Computed values

- CoNiSi₄ [R3̄m, rhombohedral]: DFT-PBE (remark: doubtful: it includes the strain energy of another functional's geometry) formation energy per atom -0.42 eV per atom
- ordered Ge₀.₁₂₅Si₀.₈₇₅C [P3m1, trigonal]: PET-OMat-S (machine-learned potential) formation energy per atom -0.17 eV per atom
- AgAu3S2 [C2/m]: DFT-r2SCAN computed E_g 0.44 eV
- CaCu5-type YCu₅, (0001) biaxial strain, ε = -0.5%: DFT (LDA) atomic volume 13.8 Å³/atom [experiment: unstrained YCu5 (P6/mmm): volume = 14.76 Å³/atom (diffraction)]
- AuBiNF [P3m1, trigonal]: DFT (LDA) (remark: doubtful: it includes the strain energy of another functional's geometry) formation energy per atom -0.04 eV per atom
- BeCd₂S₂Se [P3m1, trigonal]: DFT-PBE formation energy per atom -0.64 eV per atom
- Al2O3 [R3m]: HSE06@PBE computed lowest direct band-gap energy E_dir 5.758 eV [experiment: Al2O3 (sapphire, R-3c): band gap = 9.0 eV]
- WSSe [Imm2, orthorhombic]: PBE+D3(BJ) theoretical density 8.744 g/cc, mean NN distance 2.447 Å, lattice parameter a 3.218 Å, cell length b 25.04 Å, unit-cell parameter c 5.560 Å, average nearest-neighbor distance at the 6-coordinate W site 2.472 Å
- FeSi-type RuSi [P2₁3, cubic], (001) biaxial strain, ε = +2.4%: DFT-PBEsol E(ε) − E(0) 13.62 meV per atom, average in-plane normal stress (+ tensile, − compressive) 6.966 GPa
- ordered Mg₀.₅Zn₀.₅O [Cm, monoclinic], Cm configuration, 50% heteroatomic pairs: DFT-PBEsol formation energy per atom -2.10 eV per atom
- MnFePtNi₉ [P4mm, tetragonal], (110) biaxial strain, ε = +1%: DFT-PBE lattice parameter a 3.599 Å, unit-cell parameter c 10.88 Å, theoretical density 9.826 g/cc, mean NN distance 2.515 Å, shortest bond length from Fe to its first coordination sphere 2.506 Å, maximum distance from Fe to its first-shell neighbors 2.566 Å
- SnWO₅ [Pmn2₁, orthorhombic], -3% biaxial strain parallel to (001), zero out-of-plane strain: vdW-DF2 orientationally averaged effective hole mass (harmonic average) 2.228 m_0
- ordered Cd₀.₅Zn₀.₅WO₄ [P2, monoclinic], -1.2% strain applied along the [100] axis: DFT-PBE E(ε) − E(0) 0.625 meV per atom, uniaxial stress (+ tensile, − compressive) -1.405 GPa
- LuGaAl₂S₆ [R3, rhombohedral]: DFT-PBE m_e* 0.26 m_0
- MgZn₂O₃ [P3̄m1, trigonal]: DFT-PBEsol computed lowest direct band-gap energy E_dir 1.834 eV [experiment: MgZn2O3 (alloy, P63mc): band gap = 3.99 eV (film, optical transmission)]
- KCaZrNbO₆ [F4̄3m, cubic]: AM05 m_e* 0.46 m_0
- In₃GaAl₃Sb₇ [R3m, rhombohedral]: MACE-MPA-0 (machine-learned potential) lowest ω_opt(Γ) (< 0 if imaginary) 21.91 cm-1
- BaMnSb₂ [I4/mmm, tetragonal], -1.5% strain applied along the [001] axis: DFT-PBEsol atomic volume 28.6 Å³/atom [experiment: unstrained BaMnSb2 (I4/mmm): volume = 31.22 Å³/atom (diffraction)]
- zinc blende BeS: PBE+SOC m_e* 0.37 m_0
- In₂Al₂N₃P [Pm, monoclinic]: WC (remark: doubtful: it includes the strain energy of another functional's geometry) formation energy per atom -0.33 eV per atom
- Sb₂O₅ [P2₁/c, monoclinic], +1.6% biaxial strain parallel to (100), zero out-of-plane strain: DFT-r2SCAN computed lowest direct band-gap energy E_dir 0.834 eV
- ordered Ge₀.₅Si₀.₅O₂ [P6₃mc, hexagonal]: DFT-r2SCAN computed lowest direct band-gap energy E_dir 5.127 eV
- CoRhAs [P6̄2m, hexagonal], at p = 6 GPa: MACE-MPA-0 (machine-learned potential) atomic volume 13.5 Å³/atom [experiment: CoRhAs (Pnma) at ambient pressure: volume = 12.99 Å³/atom (diffraction)]
- 3C-AlN, +2.4% strain along [111], no Poisson relaxation: SCAN computed lowest direct band-gap energy E_dir 4.532 eV [experiment: AlN (F-43m): smallest direct gap = 5.93 eV (film, spectroscopic ellipsometry)]
- simple cubic Bi [Pm-3m], started as P21/m: DFT-PBE DOS near E_F (about ±0.4 eV) 0.638 states/eV per atom, ΔE (vs. Pm3̄m phase) -0.97 meV per atom
- CdZn₂In₂O₆ [R3m, rhombohedral], (112̄0) biaxial strain, ε = -1.6%: DFT-PBEsol m_e* 0.12 m_0
- CoPtGe2 [P21]: MACE-MPA-0 (machine-learned potential) (remark: doubtful: it relaxed to a cell whose proportions differ from the given one's by over 8%) shear modulus (VRH average) 17.70 GPa, Hill-averaged Young's modulus 50.10 GPa, Poisson's ratio (Hill) 0.416, polycrystalline longitudinal elastic wave velocity v_l 3.291 km s⁻¹, polycrystalline transverse sound velocity 1.251 km s⁻¹, θ_D from elastic constants 172.6 K
- K₅AuCO [R3m, rhombohedral]: SevenNet-0 (machine-learned potential) atomic volume 36.1 Å³/atom
- InGaAlAs3 [P3m1], +3.6% shear strain between [0001] and [11-20]: GFN1-xTB (tight binding) E(ε) − E(0) 1.225 meV per atom, shearing stress 0.463 GPa
- Co2Ni3Cu2 [R3m], -1% biaxial strain in the (0001) plane: DFT-PBE net spin moment 0.72 μB per atom
- ZrNb₂MoN₄ [P3̄m1, trigonal], (112̄0) biaxial strain, ε = -2%: DFT-PBEsol perpendicular strain ε_⊥ along the (112̄0) normal 1.828 %
- 2H-Ge: revPBE shear modulus (VRH average) 41.20 GPa, Hill-averaged Young's modulus 101.2 GPa, elastic stiffness constant C11 125.5 GPa, elastic stiffness constant C12 40.37 GPa, elastic stiffness constant C13 22.39 GPa, elastic stiffness constant C33 136.4 GPa [experiment: Ge (Fd-3m): Young's modulus = 128 GPa; Ge (diamond cubic, Fd-3m): shear modulus = 52 GPa (300 K, square root of c44(c11-c12)/2 from single-crystal constants)]